DFT results

Within r²SCAN, monoclinic ordered Sn0.125Si0.875 in Cm (+1.6% biaxial strain parallel to (001)) is found to have a calculated smallest direct gap of 0.728 eV.
Within HSE06, cubic ordered Mg0.5Zn0.5RbF3 in Fm-3m is found to have a lowest optical phonon at the zone centre (negative if imaginary) of 108.3 cm⁻¹.
Within r²SCAN, tetragonal MgGeN2 in I-42d is found to have a volume of 11.7 Å³ per atom.
Within HSE06, trigonal Cs3Cl2I in P-3m1 is found to have a calculated band gap of 4.89 eV.
trigonal Al2TaC3 in P-3m1 (-1% biaxial strain parallel to (10-10)) was studied in HSE06, where its density of states within about 0.2 eV of the Fermi level equals 0.206 states/eV per atom, its energy relative to the unstrained cell equals 2.752 meV/atom and its mean in-plane stress, positive in tension equals -4.654 GPa.
Be2Zn2TeSe3 in Pm (+2% biaxial strain in the (100) plane) was studied in HSE12, where its calculated smallest direct gap equals 2.587 eV, its energy relative to the unstrained cell equals 7.490 meV/atom and its mean in-plane stress, positive in tension equals 2.736 GPa.
Within PET-OMAD-S (machine-learned potential), anti-NiAs-type NbN (external pressure of 2.5 GPa) is found to have a volume of 10.4 Å³ per atom. Measurements on NbN (P63/mmc) at ambient pressure find a volume of 10.55 Å³/atom (diffraction).
cubic TiRuAl2 in Fm-3m was studied in PBEsol+SOC, where its density of states within about 0.2 eV of the Fermi level equals 1.108 states/eV per atom, its largest spin moment on one atom equals 0.350 μB and its largest orbital moment on one atom, in size equals 0.012 μB.
tetragonal Y3LiAl2 in P4/mmm was studied in HSE06, where its lowest optical phonon at the zone centre (negative if imaginary) equals 85.06 cm⁻¹.
Within r²SCAN, NbAu in Cmme is found to have an electron-phonon coupling constant λ of 0.537 and an electrons' mean free path at 300 K of 6.862 nm.
Within PET-MAD-S 1.6+D3(BJ) (machine-learned potential), orthorhombic SrHfO3 in Cmcm is found to have a volume of 13.6 Å³ per atom.
HfTaAu in P4/nmm was studied in GGA-PBEsol, where its lowest optical phonon at the zone centre (negative if imaginary) equals 73.29 cm⁻¹, its resistivity from phonons at 300 K (in the basal plane) equals 24.49 μΩ cm, its resistivity from phonons at 300 K (along c) equals 48.24 μΩ cm, its electron-phonon coupling constant λ equals 0.548 and its electrons' mean free path at 300 K equals 4.207 nm.
Within GGA-PBEsol, monoclinic ordered Mg0.6Zn0.4O in C2/m (-1.5% biaxial strain parallel to (010)) (remark: without LO-TO splitting) is found to have a highest zone-center phonon of 564 cm⁻¹.
Within GGA-PBEsol, monoclinic ordered BaZn0.5Cd1.5AlSi in C2 is found to have a transverse speed of sound in a polycrystal of 2.654 km/s and an elastic Debye temperature of 307.6 K.
hexagonal AgYZn4 in P6/mmm was studied in GGA-PBEsol, where its resistivity times mean free path, ρλ (in the basal plane) equals 11.34 10⁻¹⁶ Ω m², its resistivity times mean free path, ρλ (along c) equals 12.72 10⁻¹⁶ Ω m², its Poisson's ratio (Hill average) equals 0.310, its longitudinal speed of sound in a polycrystal equals 4.347 km/s, its transverse speed of sound in a polycrystal equals 2.282 km/s and its elastic Debye temperature equals 295.4 K.
Within PET-OMat-S (machine-learned potential), Cu3Au-type Pt3In (+1.2% [001] uniaxial strain) is found to have an energy relative to the unstrained cell of 0.735 meV/atom and a uniaxial stress, positive in tension of 1.210 GPa.